## orthorhombic K4TlAgS4 in #23
hybrid DFT (HSE06) results
calculated electronic band gap: 2.4 eV

## Fe2PdS4 in R-3m
r²SCAN+rVV10 results
calculated electronic band gap: 0.0 eV

## MgNiZrO4 in P1
r²SCAN+U results
calculated electronic band gap: 3.7 eV

## MgMo2O4 in Ima2
r²SCAN+U results
calculated electronic band gap: 3.3 eV

## monoclinic Bi2MnSnS6 in #12
r²SCAN+rVV10 results
calculated electronic band gap: 0.8 eV

## monoclinic Ca2Mg3CdNiS7 in #7
hybrid DFT (HSE06) results
calculated electronic band gap: 2.0 eV

## BN2 in Pa-3
hybrid DFT (HSE06) results
calculated electronic band gap: 0.0 eV

## monoclinic Sr3AlWN5 in #14
DFT (r2SCAN) results
calculated electronic band gap: 2.7 eV

## orthorhombic Ca3SiO in #62
hybrid DFT (HSE06) results
calculated electronic band gap: 0.6 eV
experiment: band gap 0.87 eV (powder, diffuse reflectance)

## monoclinic Ga2TeSe2 in #9
r²SCAN+rVV10 results
calculated electronic band gap: 0.9 eV

## monoclinic Mn2MoN3 in #8
hybrid DFT (HSE06) results
calculated electronic band gap: 1.2 eV

## Mg3NiO4 in Pm-3m
DFT (r2SCAN) results
calculated electronic band gap: 2.8 eV

## Ti3NbP5 in Pmmn
r²SCAN+rVV10 results
calculated electronic band gap: 0.0 eV

## BaY2TiO6 in Pnma
r²SCAN+rVV10 results
calculated electronic band gap: 4.0 eV

## tetragonal LiCu3Al4Te8 in #81
hybrid DFT (HSE06) results
calculated electronic band gap: 2.4 eV

## orthorhombic LuB3O6 in #29
DD-r²SCANH with spin-orbit coupling results
calculated electronic band gap: 9.2 eV

## rhombohedral Sc2Te2S in #166
r²SCAN+rVV10 results
remark: without spin-orbit coupling
calculated electronic band gap: 0.1 eV

## Bi2CuInO6 in P-1
r²SCAN+rVV10 results
calculated electronic band gap: 0.7 eV

## orthorhombic InOF in #59
hybrid DFT (HSE06) results
calculated electronic band gap: 3.1 eV

## triclinic AsTeSe2 in #1
G0W0 with spin-orbit coupling results
calculated electronic band gap: 1.5 eV

## tetragonal BiCoO3
DFT (r2SCAN) results
calculated electronic band gap: 1.6 eV
experiment: band gap 1.7 eV (tetragonal perovskite, powder, soft X-ray emission and absorption)

## Li5AsH2 in Cmmm
hybrid DFT (HSE06) results
calculated electronic band gap: 0.9 eV

## monoclinic Rh2Si3Bi in #6
DFT (r2SCAN) results
calculated electronic band gap: 0.0 eV

## monoclinic CsGa3Te8Cl12 in #6
r²SCAN+rVV10 results
calculated electronic band gap: 0.9 eV